{"formula": "monoclinic ScBAl2N4", "sg": "Pm, no. 6", "xc": "HSE06", "theoretical bandgap [eV]": 3.5}
{"formula": "cubic ordered Ga0.25Al0.75N", "sg": "P-43m, no. 215", "xc": "r2SCAN0", "theoretical bandgap [eV]": 5.8, "measured": "Ga0.25Al0.75N (alloy, wurtzite, P63mc): band gap = 5.25 eV (film, 300 K, deep-UV photoluminescence)"}